DFT results

Crystal	Space group	Case	Theory	Calculated energy band gap [eV]	measured
Sr4CaS5	I4/mmm	-	hybrid DFT (HSE06)	3.45	-
GdSb2O4Cl	P4/mmm	-	hybrid DFT (HSE06)	1.56	-
Rb4HfSe4	I-42m	-	RS-DDH	4.28	-
AuCu3-type LuPd3	-	-	DFT (LDA)	0.00	band gap 0 eV (a metal, no gap)
Ti6Y2N	P-3m1	-	hybrid DFT (HSE06)	0.00	-
BaLaNO	R3m	(0001) plane strained biaxially by -2.4%	mTASK	2.01	-
copper niobium sulfide	P-43m	lattice fixed to that of Cu3VS4	hybrid DFT (HSE06)	2.60	-
NiAg3O6	Cmmm	on the lattice of NiCu3O6	AM05	0.00	-